Calculated properties

crystal & symmetry & system & theory & result & expt. \\
\hline
InGaSb2 & P3m1 & - & PET-OMAD-S (machine-learned potential) & lowest q = 0 optical phonon frequency ν_opt (minus sign if imaginary) 24.33 1/cm & - \\
Al2GaN3 & Immm & +0.8% uniaxial strain along [100] & DFT (PBEsol) & lowest q = 0 optical phonon frequency ν_opt (minus sign if imaginary) 185.7 1/cm; average electronic part of the relative permittivity 5.966; orientationally averaged refractive index in the long-wavelength limit 2.442 & Al2GaN3 (alloy, P63mc): refractive index = 2.174 (film, in the basal plane, prism coupling at 632.8 nm) \\